We ran G0W0@r2SCAN (with r2SCAN's spin-orbit coupling added) on spinel ZnIn2O4 (space group Fd-3m) and found that its theoretical excess of the least direct gap over the band gap by G0W0 with spin-orbit coupling is 0.04 eV.
We ran r2SCAN meta-GGA on the neutral O vacancy in La2MnVO6 (space group No. 14) and found that its change of the net moment by a vacancy is 2 μB.
When Ag8Hg3PdGe4Te8S8 (space group C2) is calculated with r2SCAN+rVV10, the density is 6.24 g/cm³, the energy above competing phases is 84 meV/atom and the cohesive energy is 3.06 eV/atom.
We ran r2SCAN meta-GGA on MnNi3Ge2 (space group P21/m) and found that its largest atomic moment is 3.62 μB, its magnetisation is 0.00 T, its size of the spin polarisation at Fermi level is 0.00 % and its lead of parallel spins over the best other order is -9 meV per magnetic atom.
We ran HSE06 hybrid DFT on alpha-Rb2Te (space group Pnma) and found that its theoretical least direct gap is 2.51 eV and its theoretical band gap with spin-orbit coupling is 2.35 eV. In the lab, Rb2Te (phase not stated) shows a band gap of 3.3 eV.
We ran r2SCAN+U on CaFeAsO5 (space group No. 2) and found that its energy of formation is -2.1 eV/atom.
We ran r2SCAN meta-GGA on Mn3Al5 (space group I4/mmm) and found that its density is 4.42 g/cm³, its energy above competing phases is -10 meV/atom, its cohesive energy is 3.74 eV/atom and its states at Fermi level is 0.29 per eV per atom.
We ran r2SCAN meta-GGA on the (011) Zn2NCl surface (space group No. 33) and found that its surface energy is 0.7 J/m2.
We ran r2SCANh on Be8AlSn7As16 (space group No. 82) and found that its density is 5.08 g/cm³ and its energy above competing phases is 17 meV/atom.
We ran r2SCAN meta-GGA on Hf6In2N (space group No. 164) and found that its elongation of the equilibrium shape is 1.18, its flatness of the equilibrium shape is 1, its share of the equilibrium shape on its main form of face is 36 %, its mean surface energy of the equilibrium shape is 1.72 J/m², its formation energy of a 5 nm particle is -0.313 eV per atom and its sphericity of the equilibrium shape is 0.94.
We ran a learned potential (on structures that it relaxed and DFT didn't) on BaMgO2 (space group No. 152) (ion: O, by: vacancy, directions: 1) and found that its migration barrier for O by vacancies along the easiest path, by a learned potential is 1.07 eV.
We ran r2SCAN meta-GGA on the (221) surface of CaSn3 (space group Pm-3m) and found that its surface energy is 0.5 J/m2.
We ran r2SCAN+rVV10 on Mn(NO3)2 (space group No. 205) and found that its volume is 12 Å³/atom. As measured, Mn(NO3)2 (Pa-3) has a volume of 11.85 Å³/atom (diffraction).
When the (013) surface of HfMnAs (space group Pnma) is calculated with r2SCAN+rVV10, the work function is 3.9 eV.
We ran r2SCAN meta-GGA on Mg2CdTe3 (space group No. 9) and found that its net moment is 0.0 μB/atom.
When the (0001) Hf3Fe8Ga surface (space group No. 160) is calculated with r2SCAN meta-GGA, the adsorption energy of F by r2SCAN is -1.715 eV.